First-principles data

Within r2SCAN meta-GGA, orthorhombic Mo2IrB2 (space group Pnnm) is found to have a volume of 11 Å³/atom. In experiments on it, the volume is 11.20 Å³/atom (diffraction).
Within Boltzmann equation in r²SCAN+rVV10, orthorhombic CsLaCdTe3 (space group Cmcm) is found to have a share of the lattice thermal conductivity that is tunnelling between modes at 300 K by the Boltzmann equation in r2SCAN of 8.78 %, a ratio of the best direction's lattice thermal conductivity to the worst's at 300 K by the Boltzmann equation in r2SCAN of 3.53, a lattice thermal conductivity in its worst direction at 300 K by the Boltzmann equation in r2SCAN of 0.38 W/(m K), a mean width of the phonons, as a share of their frequency, at 300 K by the Boltzmann equation in r2SCAN of 2.48 %, a mean lattice thermal conductivity at 300 K by the Boltzmann equation in r2SCAN of 0.85 W/(m K) and a mean lattice thermal conductivity in r2SCAN with dispersion forces at 300 K in grains of 20 nm of 0.527 W/(m K).